DFT results

Task: estimate the r²SCAN result for ZnInAsSe [R3m] (+0.5% biaxial strain in the (0001) plane).
Answer: calculated lowest direct band-gap energy E_dir 0.612 eV

Task: estimate the optB88-vdW result for monoclinic tungsten trifluoride [C2/m] (+2.4% isotropic strain within the (001) plane).
Answer: calculated lowest direct band-gap energy E_dir 0.599 eV

Task: estimate the r2SCAN+rVV10 result for monoclinic ordered In0.5Ga0.5Se0.75Te0.25 [Cm] (-1% isotropic strain within the (100) plane).
Answer: E(ε) − E(0) 1.766 meV/atom and average of the two in-plane principal stresses (tension taken as positive) -1.011 GPa

Task: estimate the PET-OMAD-S+D3(BJ) (machine-learned potential) result for Li2Au2TiS4 [I-42m].
Answer: atomic volume 18 A^3/atom

Q: What does RPA@PBEsol give for TaFeCoSi [F-43m] (remark: doubtful: it includes the strain energy of another functional's geometry)?
A: The ΔE_f is -0.3 eV/atom.

Task: estimate the LDA result for trigonal NaScCdCl6 (sodium scandium cadmium chloride) [P3].
Answer: calculated band gap E_g 2.7 eV

Q: What does QSGW give for tetragonal strontium thioaluminate [I422] (+1.6% (110) biaxial strain, out-of-plane dimension fixed)?
A: The calculated band gap E_g is 5.9 eV.

Q: What does r2SCAN+D3(BJ) give for triclinic lithium niobate [P-1]?
A: The static relative permittivity is 16.
In experiments on LiNbO3 (R3c), the static permittivity is 28 (single crystal, along polar axis).

Task: estimate the BLYP result for cubic perovskite strontium metasilicate (P = 10 GPa) (remark: without LO-TO splitting).
Answer: maximum zone-center phonon frequency (no LO-TO splitting) 621 1/cm

Task: estimate the r²SCAN result for monoclinic CdBr3 (cadmium bromide) [C2] (remark: doubtful: it relaxed to a cell whose proportions differ from the given one's by over 8%).
Answer: average ε_∞ 3.540 and orientationally averaged refractive index in the long-wavelength limit 1.881

Q: What does HSE give for Ca4Sn2SeS7 [Pm]?
A: The average distance from S to its 5 nearest neighbors is 2.811 Å and the average distance from Se to its 5 nearest neighbors is 2.952 Å.

Q: What does PBEsol+DMFT give for tetragonal ZrAl2Mn3 intermetallic [P4/mmm]?
A: The calculated band gap E_g is 0.0 eV.

Task: estimate the GGA-PBEsol result for cubic ordered Hf0.5Ti0.5Ru [Fm-3m] (+2.4% isotropic strain within the (001) plane) (remark: without LO-TO splitting).
Answer: maximum zone-center phonon frequency (no LO-TO splitting) 242 1/cm

Q: What does r²SCAN give for orthorhombic BiGa2O8Sb [Cmmm]?
A: The atomic volume is 11 A^3/atom.

Q: What does HSE give for Ca6SnS8 [Fm-3m] (remark: doubtful: it includes the strain energy of another functional's geometry)?
A: The ΔE_f is -1.9 eV/atom.

Task: estimate the GGA-PBEsol result for cubic zinc selenide (-3% uniaxial deformation along [111]) (remark: without LO-TO splitting).
Answer: maximum zone-center phonon frequency (no LO-TO splitting) 218 1/cm
As measured, unstrained ZnSe (zinc blende, F-43m) has a highest zone-centre phonon of 205 cm⁻¹ (powder, 300 K, Raman scattering).

Task: estimate the GGA-PBEsol result for hexagonal RuNi2Cu intermetallic [P-6m2] (remark: without LO-TO splitting).
Answer: maximum zone-center phonon frequency (no LO-TO splitting) 289 1/cm

Q: What does GGA-PBEsol give for tetragonal ordered LuSc0.5In0.5N2 [P4/mmm]?
A: The lowest q = 0 optical phonon frequency ν_opt (minus sign if imaginary) is 109.1 1/cm.

Q: What does r²SCAN give for tetragonal Hf5Pd3 intermetallic [P4/mmm]?
A: The ΔE_f is -0.5 eV/atom.

Q: What does r2SCAN+SOC give for tetragonal Zr2Au intermetallic [I4/mcm]?
A: The DOS near E_F (about ±0.2 eV) is 1.104 states/eV per atom.

Q: What does PBE0 give for orthorhombic indium niobate [Cmcm]?
A: The calculated band gap E_g is 5.6 eV.

Task: estimate the GGA-PBEsol result for ScMn2Si2 [I4/mmm] (on the lattice of ErMn2Si2) (remark: without LO-TO splitting).
Answer: maximum zone-center phonon frequency (no LO-TO splitting) 431 1/cm

Task: estimate the r²SCAN result for monoclinic Cu4KNb2S8Tl [Pm].
Answer: average ε_∞ 5.671 and orientationally averaged refractive index in the long-wavelength limit 2.381

Task: estimate the r²SCAN result for cubic BeCd3S4 (beryllium cadmium sulfide) [P-43m] (+0.5% isotropic strain within the (001) plane) (remark: without LO-TO splitting).
Answer: maximum zone-center phonon frequency (no LO-TO splitting) 451 1/cm

Task: estimate the HSE12s+SOC result for orthorhombic K2Ag2TiS4 (potassium silver titanium sulfide) [C222].
Answer: calculated band gap E_g 2.6 eV

Q: What does SevenNet-0 (machine-learned potential) give for LaY2ZrO [P4/mmm] (remark: doubtful: it relaxed to a cell whose proportions differ from the given one's by over 8%)?
A: The Hill shear modulus is 22.12 GPa, the aggregate Young's modulus Y (VRH) is 59.44 GPa, the elastic stiffness coefficient c11 is 92.82 GPa, the elastic stiffness coefficient c12 is 46.21 GPa, the elastic stiffness coefficient c13 is 48.98 GPa and the elastic stiffness coefficient c33 is 96.03 GPa.

Q: What does MACE-MPA-0+D3(BJ) (machine-learned potential) give for orthorhombic AlLiO6Si2 [C222]?
A: The atomic volume is 13 A^3/atom.
In experiments on AlLiO6Si2 (C2/c), the volume is 9.76 Å³/atom (298 K, diffraction).

Task: estimate the r²SCAN result for Sc2InN [C2/m].
Answer: lattice parameter a 5.663 Å, lattice parameter b 3.271 Å, cell parameter along the c axis 7.629 Å, crystallographic density D_x 5.305 g cm⁻³, mean distance to the closest neighbouring atom 2.460 Å and average distance from N to its 6 nearest neighbors 2.238 Å

Task: estimate the rev-vdW-DF2 result for trigonal Sn2PtSe6 (tin platinum selenide) [P-31m].
Answer: electron effective mass 0.12 m_0

Q: What does PBEsol+D3(BJ) give for alpha-magnesium sesquicarbide (remark: doubtful: it includes the strain energy of another functional's geometry)?
A: The ΔE_f is 0.2 eV/atom.
In experiments on it, the formation enthalpy is 79.5 kJ/mol, or 0.1648 eV/atom (quoted from the NIST-JANAF tables).

Task: estimate the GGA-PBEsol result for orthorhombic WRh2 intermetallic [Immm].
Answer: DOS near E_F (about ±0.2 eV) 0.978 states/eV per atom, mean carrier speed at the Fermi energy 3.964 10⁵ m/s, Hill shear modulus 143.2 GPa, aggregate Young's modulus Y (VRH) 372.9 GPa, direction-averaged ω_p 6.401 eV and directionally averaged resistivity–mean free path product 6.535 10⁻¹⁶ Ω m²

Task: estimate the LDA result for tetragonal Mg2LiGaS4 (magnesium lithium gallium sulfide) [I-42m].
Answer: atomic volume 21 A^3/atom